First-principles data

Compound & Theory & Computed VBM–CBM gap [eV] & measured \\
\hline
AlB2-type MgB$_2$ & DFT-HSE06 & 0.00 & band gap 0 eV (a metal, no gap) \\